rocksalt silicon carbide, [111] axis strained by +3.6%, remaining dimensions unchanged by PBE => calculated band gap 0.00 eV [measured: unstrained SiC (phase not stated): band gap = 3.0 eV (298 K)]
Lu2O3 [P-3m1] by HSE06 => calculated band gap 5.96 eV [measured: Lu2O3 (Ia-3): band gap = 5.5 eV (optical edge)]
h-boron nitride [P63/mmc], at a pressure of 4.5 GPa by GLLB-SC => calculated band gap 5.79 eV [measured: BN (hexagonal, P63/mmc) at ambient pressure: band gap = 6.4 eV (approximate)]
Sn3SiC2 [P3m1], at a pressure of 4 GPa by rVV10 => calculated band gap 0.00 eV
Cd3HgTe4 [Pm] by LDA => calculated band gap 0.00 eV [measured: Cd0.75Hg0.25Te (alloy, F-43m): optical gap = 1.15 eV (film, electrodeposited as x = 0.72, annealed at 300 C with Hg loss, optical absorption)]
Sn3SiO8 [C2/m] by LDA => calculated band gap 0.70 eV
Mo3SSe3Te2, two-dimensional crystal, isotropic in-plane strain of +1% by HSE06@PBE => calculated band gap 1.85 eV
Ba2SnTiO6 [Amm2] by GW (G0W0 from PBE) => calculated band gap 3.83 eV
WMoS2Se2, two-dimensional crystal, uniaxial strain of +1.6% parallel to the shortest primitive vector by HSE06 => calculated band gap 1.95 eV
lithium nitrate (LiNO3) [R-3c] by GW (G0W0 from PBE) => calculated band gap 6.75 eV
cubic lanthanum aluminum oxide, uniaxial strain ∥ [110]: +3% by GW (G0W0 from PBE) => calculated band gap 4.38 eV [measured: unstrained LaAlO3 (perovskite, R-3c): band gap = 5.6 eV]
TiGeO4 [Cmmm], (010) plane strained biaxially by +1% by HSEsol => calculated band gap 2.73 eV
Li2Ga2Se3S [Cm], (001) plane strained biaxially by +2% by PBEsol => calculated band gap 0.00 eV
LaLuAl2O6 [P21/c] by mBJ => calculated band gap 3.65 eV
Sn3GeO8 [I-42m] by r²SCAN => calculated band gap 1.69 eV
CdHgBe2Se4 [P3m1], lattice parameters set to CdHgBe2S4 values by LAK => calculated band gap 1.66 eV
HfZr3O8 [P-4m2] by revPBE => calculated band gap 4.17 eV
TiNb2N3 [I4/mmm], uniaxial strain ∥ [110]: +2% by PBE => calculated band gap 0.00 eV
GeSnO4 [Cmmm] by PBE => calculated band gap 0.63 eV
niobium diselenide (NbSe2) [P63/mmc], at a pressure of 3 GPa by PBE+D3(BJ) => calculated band gap 0.00 eV [measured: NbSe2 (P63/mmc) at ambient pressure: band gap = 0 eV (a metal, no gap)]
HfZrBr3Cl3 [P31m] by PBE+D3(BJ) => calculated band gap 0.00 eV
Pb3Si5 [P1], lattice parameters set to Sn3Si5 values by PBE => calculated band gap 0.00 eV
HfSn3Se6S2, two-dimensional crystal by PBE => calculated band gap 0.30 eV
Sn2S3Se [Pmc21], uniaxial strain ∥ [010]: -1% by HSE06@PBE => calculated band gap 1.45 eV
α-silicon nitride, (0001) plane strained biaxially by -0.5% by LAK => calculated band gap 5.85 eV [measured: unstrained Si3N4 (P31c): optical gap = 5.6 eV (powder, diffuse reflectance edge)]
ScTaN2 [P63/mmc], +4.5% shear strain between [0001] and [1-100] by PBEsol => calculated band gap 0.00 eV
bismuth telluride bromide (BiTeBr) [Pnma] by r2SCAN+D4 => calculated band gap 1.48 eV [measured: BiTeBr (rhombohedral): band gap = 0.62 eV]
Li2TaNbO6 [R-3] by r2SCANh => calculated band gap 4.02 eV
C15 ZrCo2 [Fd-3m], lattice parameters set to ZrCr2 values by PBEsol => calculated band gap 0.00 eV
WMoSe2Te2 [P-6m2], (0001) plane strained biaxially by +1.2% by GW (G0W0 from PBE) (remark: doubtful: the step to a band edge, which was taken from another method's bands, may not hold here) => calculated band gap 0.82 eV
FeCo4Ni3 [P3m1], [11-20], [1-100] shear strain component = +1.8% by TPSS => calculated band gap 0.00 eV
Sn3S2Se4 [R3], at a pressure of 1.5 GPa by HSE06@PBE => calculated band gap 1.04 eV